| crystal | space group | case | theory | remark | result | expt. |
|---|---|---|---|---|---|---|
| Ag2Cu2O3 | I41/amd | at 3 GPa | GGA-PBEsol | - | spin polarization near E_F 6.48 % | - |
| AlGa3Sn4S4 (aluminum gallium tin sulfide) | No. 6 | at a pressure of 4.5 GPa | rVV10 | - | calculated band gap 0.00 eV | - |
| PdNi2InSb (palladium nickel indium antimonide) | No. 156 | - | HSE06 hybrid DFT | - | ΔE_f -0.35 eV/atom | - |
| langasite-type Ba3Fe3Si2TaO14 | - | 120-degree spin ordering | HSE06 hybrid DFT | - | net magnetization 0.00 μB/atom | - |
| La-326 | No. 139 | +2.4% isotropic strain within the (001) plane | SevenNet-0 (machine-learned potential) | - | ΔE vs. the undeformed cell 9.809 meV atom⁻¹; ⟨σ_∥⟩ (tension positive) 4.658 GPa | - |
| nickelous carbonate | No. 167 | uniaxial [1-100] strain of +2%, laterally clamped | r2SCAN meta-GGA | not the ground state; doubtful | effective mass of electrons 3.00 m_0 | - |
| monoclinic ZrO2 | P21/c | - | r2SCAN meta-GGA | doubtful | hole effective mass (harmonic mean over directions) 2.654 m_0 | - |
| Ga7P3AsSb3 | No. 44 | with the lattice vectors of In7P3AsSb3 | r2SCAN meta-GGA | doubtful: the cells may differ in a second way, such as a distortion that only some of them made, so their differences needn't come from the stated change | density of states within about 0.4 eV of the Fermi energy 0.489 states/eV per atom | - |
| ordered Ga0.8Al0.2Sb | No. 8 | +1.5% [0001] uniaxial strain | GGA-PBEsol | doubtful: it relaxed to a cell whose proportions differ from the given one's by over 8% | cell volume per atom 29.0 Å³ per atom | - |
| La2Cu2O5 (lanthanum copper oxide) | No. 55 | -1.6% isotropic strain within the (100) plane | GGA-PBEsol | - | density of states within about 0.4 eV of the Fermi energy 0.251 states/eV per atom; ΔE vs. the undeformed cell 3.896 meV atom⁻¹; ⟨σ_∥⟩ (tension positive) -3.081 GPa | - |
| Y-Rh-Al compound YRh2Al2 | No. 139 | - | GGA-PBEsol | - | cell volume per atom 17.4 Å³ per atom | - |
| Li3NbO8 (lithium niobium oxide) | No. 121 | - | MACE-MPA-0 (machine-learned potential) | - | elastic tensor component C44 17.56 GPa; ν (Hill average) 0.301; aggregate compressional wave velocity V_P 5.668 km s⁻¹; v_t (polycrystal) 3.026 km s⁻¹; elastic-constant Debye temperature T_D 446.0 K | - |
| gamma′-tetracobalt nitride | - | - | revTPSS | - | density of states within about 0.2 eV of the Fermi energy 1.205 states/eV per atom; spin polarization near E_F -79.80 %; max. atomic spin moment m_s 1.976 Bohr magnetons | Co4N (Pm-3m): ordered moment 1.75 μB (film, for Co, 17 K, polarised neutron reflectivity at 0.5 T) |
| SBN50 | No. 10 | -1.2% isotropic strain within the (100) plane | DSH | - | calculated min. direct gap 5.597 eV | unstrained Ba0.5Sr0.5Nb2O6 (alloy, P4bm): smallest direct gap 4.4 eV (photoelectrolysis quantum efficiency) |
| C6H10O3 | P32 | at 8 GPa | rVV10 | without LO-TO splitting | highest optical phonon frequency at Γ 3254 cm-1 | - |
| C2N2Se | No. 64 | at a pressure of 6 GPa | HSE06+D3(BJ) | without LO-TO splitting | highest optical phonon frequency at Γ 2353 cm-1 | - |
| CuCdF5 (copper cadmium fluoride) | No. 12 | - | HSE06 hybrid DFT | doubtful: the run may have ended in a false, metastable or unconverged electronic or spin state | calculated band gap 0.00 eV | - |
| Al2Au2GeO6 | No. 12 | - | r2SCAN meta-GGA | - | effective mass of electrons 0.58 m_0 | - |
| Ge8SiC7 | No. 156 | at a pressure of 1.5 GPa | GFN1-xTB (tight binding) | - | density of states within about 0.4 eV of the Fermi energy 0.247 states/eV per atom | - |
| Ir-Ni compound IrNi5 | No. 12 | -0.8% [001] uniaxial strain | GGA-PBEsol | - | maximum distance from Ir to its first-shell neighbors 2.513 angstrom; average Poisson strain 0.240 % | - |
| LaIrH6 (lanthanum iridium hydride) | No. 166 | - | r2SCAN meta-GGA | - | elastic tensor component C33 121.5 GPa; elastic tensor component C44 39.36 GPa; highest zone-center phonon frequency of the computed cell 2158 cm-1; ν (Hill average) 0.241; aggregate compressional wave velocity V_P 4.260 km s⁻¹; v_t (polycrystal) 2.490 km s⁻¹ | - |
| O1-nickel(IV) oxide | - | under +2.25% shear between [11-20] and [1-100] | DD-r²SCANH | - | calculated min. direct gap 2.351 eV | - |
| LiZrRhSi (lithium zirconium rhodium silicide) | No. 216 | - | r²SCAN-L | - | cell volume per atom 14.7 Å³ per atom | - |
| Cd5HgO6 (cadmium mercury oxide) | No. 12 | +0.8% isotropic strain within the (001) plane | GGA-PBEsol | - | reflectance R at λ = 589 nm 24.13 %; RI at 589 nm 2.764; extinction coefficient k at 589 nm 0.637; RI at 193 nm 1.767; extinction coefficient k at 193 nm 1.274 | - |